Calculated properties

When aluminum substituting for indium in Heusler InAu2Lu (x_Al = 25%) is calculated with SCAN, the density of states within about 0.4 eV of the Fermi level is 0.345 states/eV per atom.
When GaS (space group P63mc) is calculated with r2SCAN+D3(BJ), the volume is 22 Å³ per atom. As measured, GaS (P63/mmc) has a volume of 21.57 Å³/atom (diffraction).